DFT results

DFT (PBE) run on orthorhombic ordered Na0.25Li0.75C (space group #25), P incorporated on the C sublattice (P_C) (3-fold site), site fraction 1/16 finished: lattice parameter along the a axis = 3.865 angstrom, length of lattice vector b = 4.848 angstrom, lattice constant c = 6.075 angstrom, mean dopant–nearest-neighbour distance = 1.645 angstrom, change in average atomic volume = 4.939 %
DFT (PBEsol) run on CoNiSe4 (space group P2/m) finished: lattice parameter along the a axis = 4.836 angstrom, length of lattice vector b = 3.612 angstrom, lattice constant c = 5.791 angstrom, calculated density = 7.118 g/cm³, average distance from each atom to its closest neighbor = 2.369 angstrom, lattice angle β of the conventional cell = 90.08 °
r2SCAN meta-GGA run on trigonal ordered GaAs0.5Sb0.5 (space group #156), Ge incorporated on the Sb sublattice (Ge_Sb), site fraction 1/9 finished: lattice parameter along the a axis = 4.130 angstrom, lattice constant c = 6.876 angstrom, ⟨d⟩ from the doped site to its 4 NNs = 2.430 angstrom, change in average atomic volume = -1.781 %
DFT (PBE) run on Si3C (space group P3m1), O substituting for C, 1 in 9 finished: lattice parameter along the a axis = 3.400 angstrom, lattice constant c = 5.884 angstrom, ⟨d⟩ from the doped site to its 4 NNs = 2.173 angstrom, change in average atomic volume = -0.210 %
DFT (PBE) run on trigonal TiNb3Mo2C3 (space group #156), Ta incorporated on the Ti sublattice (Ta_Ti), site fraction 1/4 finished: lattice parameter along the a axis = 3.099 angstrom, lattice constant c = 14.55 angstrom, ⟨d⟩ from the doped site to its 3 NNs = 2.164 angstrom, change in average atomic volume = 0.314 %
DFT (PBEsol) run on tetragonal NbCo2Al (space group #123) finished: lattice parameter along the a axis = 2.766 angstrom, lattice constant c = 6.495 angstrom
DFT (PBEsol) run on ThRu2 (space group I41/amd), Ba substituting for Th, under +1% of biaxial strain in the (001) plane, 12.5% Ba finished: lattice parameter along the a axis = 5.406 angstrom, lattice constant c = 7.494 angstrom, ⟨d⟩ from the doped site to its 16 NNs = 3.229 angstrom, change in average atomic volume = 0.833 %
DFT (PBE) run on cubic ordered CdSe0.75S0.25 (space group #215), Te incorporated on the S sublattice (Te_S), site fraction 1/4 finished: lattice parameter along the a axis = 6.175 angstrom, ⟨d⟩ from the doped site to its 4 NNs = 2.830 angstrom, change in average atomic volume = 2.043 %
r2SCAN+D3(BJ) run on 2H-MoSSe, Bi incorporated on the Mo sublattice (Bi_Mo), site fraction 1/8 finished: lattice parameter along the a axis = 3.341 angstrom, lattice constant c = 12.48 angstrom, ⟨d⟩ from the doped site to its 6 NNs = 2.678 angstrom, change in average atomic volume = 5.271 %
DFT-LDA run on monoclinic ordered Ge0.3Si0.7 (space group #8), Al incorporated on the Si sublattice (Al_Si) (site 6 of 7), site fraction 1/21 finished: lattice parameter along the a axis = 12.85 angstrom, length of lattice vector b = 3.868 angstrom, lattice constant c = 9.474 angstrom, ⟨d⟩ from the doped site to its 4 NNs = 2.417 angstrom, change in average atomic volume = 0.875 %
DFT (PBEsol) run on orthorhombic SnGe2WO8 (space group #35), Ga incorporated on the Ge sublattice (Ga_Ge) (site 2 of 2), site fraction 1/4 finished: lattice parameter along the a axis = 6.485 angstrom, length of lattice vector b = 6.478 angstrom, lattice constant c = 6.201 angstrom, ⟨d⟩ from the doped site to its 6 NNs = 1.996 angstrom, change in average atomic volume = 0.292 %
DFT (PBEsol) run on orthorhombic PdSeS (space group #29) finished: lattice parameter along the a axis = 7.574 angstrom, length of lattice vector b = 5.703 angstrom, lattice constant c = 5.601 angstrom
DFT (PBEsol) run on orthorhombic MgCuZn (space group #74) finished: lattice parameter along the a axis = 4.994 angstrom, length of lattice vector b = 5.040 angstrom, lattice constant c = 7.023 angstrom
DFT (PBEsol) run on monoclinic GeSi2N4 (space group #6), Al incorporated on the Ge sublattice (Al_Ge) (site 1 of 2), site fraction 1/4 finished: lattice parameter along the a axis = 7.770 angstrom, length of lattice vector b = 2.963 angstrom, lattice constant c = 7.773 angstrom, ⟨d⟩ from the doped site to its 4 NNs = 1.831 angstrom, change in average atomic volume = 0.311 %
DFT (PBE) run on trigonal ordered Ge0.75Si0.25 (space group #156) finished: lattice parameter along the a axis = 4.006 angstrom, lattice constant c = 19.84 angstrom
r2SCAN meta-GGA run on ZrNbCN (space group R3m) finished: lattice parameter along the a axis = 3.208 angstrom, lattice constant c = 15.81 angstrom
DFT (PBEsol) run on HfNb2CN2 (space group P-3m1) finished: lattice parameter along the a axis = 3.150 angstrom, lattice constant c = 7.674 angstrom
DFT (PBEsol) run on orthorhombic ordered Hf1.5Zr1.5AlN (space group #38) finished: lattice parameter along the a axis = 8.879 angstrom, length of lattice vector b = 3.311 angstrom, lattice constant c = 11.37 angstrom
DFT (PBEsol) run on trigonal TaGeSi (space group #153) finished: lattice parameter along the a axis = 4.853 angstrom, lattice constant c = 6.644 angstrom
r2SCAN meta-GGA run on trigonal ordered Sn0.2Si0.8C (space group #156), In incorporated on the Sn sublattice (In_Sn), site fraction 1/4 finished: lattice parameter along the a axis = 3.164 angstrom, lattice constant c = 13.15 angstrom, ⟨d⟩ from the doped site to its 4 NNs = 2.132 angstrom, change in average atomic volume = -0.187 %
PBE+D3(BJ) run on hexagonal NbWS4 (space group #187), P incorporated on the S sublattice (P_S) (next to 3 W), site fraction 1/16 finished: lattice parameter along the a axis = 3.234 angstrom, lattice constant c = 11.87 angstrom, ⟨d⟩ from the doped site to its 3 NNs = 2.429 angstrom, change in average atomic volume = -0.407 %
r2SCAN meta-GGA run on C15 ZrW2, Sc incorporated on the Zr sublattice (Sc_Zr), doped with 25% scandium finished: lattice parameter along the a axis = 7.628 angstrom, ⟨d⟩ from the doped site to its 16 NNs = 3.197 angstrom, change in average atomic volume = -0.295 %
r2SCAN+D3(BJ) run on monoclinic ordered In0.25Ga0.75Se (space group #8) finished: lattice parameter along the a axis = 16.46 angstrom, length of lattice vector b = 3.815 angstrom, lattice constant c = 6.622 angstrom, calculated density = 5.159 g/cm³, average distance from each atom to its closest neighbor = 2.473 angstrom, lattice angle β of the conventional cell = 97.93 °
r2SCAN+D3(BJ) run on BeBr2 (space group Ibam) finished: lattice parameter along the a axis = 5.512 angstrom, length of lattice vector b = 10.40 angstrom, lattice constant c = 5.526 angstrom; vs lab value: a = 5.569, b = 10.405, c = 5.543 Å (diffraction, on the paper's own axes)
DFT (PBEsol) run on emplectite (CuBiS2) finished: lattice parameter along the a axis = 6.166 angstrom, length of lattice vector b = 3.886 angstrom, lattice constant c = 14.21 angstrom, calculated density = 6.569 g/cm³, average distance from each atom to its closest neighbor = 2.357 angstrom, shortest nearest-neighbor distance = 2.267 angstrom; vs lab value: a = 6.141, b = 3.919, c = 14.524 Å (diffraction, on the paper's own axes), density 6.38 g/cm³ (emplectite)
DFT (PBE) run on monoclinic Pt3PdSi4 (space group #6) finished: lattice parameter along the a axis = 5.661 angstrom, length of lattice vector b = 3.586 angstrom, lattice constant c = 6.031 angstrom
DFT (PBEsol) run on cubic ordered Cd0.75Zn0.25Se (space group #215), In incorporated on the Zn sublattice (In_Zn), site fraction 1/4 finished: lattice parameter along the a axis = 6.026 angstrom, ⟨d⟩ from the doped site to its 4 NNs = 2.649 angstrom, change in average atomic volume = 2.597 %
r2SCAN meta-GGA run on cubic perovskite SrTiO3, Y incorporated on the Sr sublattice (Y_Sr), site fraction 1/8 finished: lattice parameter along the a axis = 3.907 angstrom, ⟨d⟩ from the doped site to its 12 NNs = 2.683 angstrom, change in average atomic volume = -0.518 %
DFT (PBE) run on TiPdGe (space group P31m), Al substituting for Ge (next to 3 Pd and 6 Ti), 1 in 9 finished: lattice parameter along the a axis = 6.669 angstrom, lattice constant c = 3.716 angstrom, ⟨d⟩ from the doped site to its 9 NNs = 2.666 angstrom, change in average atomic volume = 0.205 %
DFT (PBE) run on MgZn2O3 (space group Cmc21), N substituting for O (site 2 of 3), 16.7% N finished: lattice parameter along the a axis = 3.252 angstrom, length of lattice vector b = 17.27 angstrom, lattice constant c = 5.260 angstrom, ⟨d⟩ from the doped site to its 4 NNs = 2.011 angstrom, change in average atomic volume = 0.279 %
DFT (PBE) run on nadorite (PbSbO2Cl), Cu incorporated on the Pb sublattice (Cu_Pb), site fraction 1/6 finished: lattice parameter along the a axis = 5.626 angstrom, length of lattice vector b = 12.66 angstrom, lattice constant c = 5.485 angstrom, ⟨d⟩ from the doped site to its 4 NNs = 1.976 angstrom, change in average atomic volume = -0.938 %
DFT (PBE) run on W2C (space group P-31m) finished: lattice parameter along the a axis = 5.241 angstrom, lattice constant c = 4.774 angstrom; vs lab value: a = 5.19, c = 4.724 Å (neutron powder diffraction)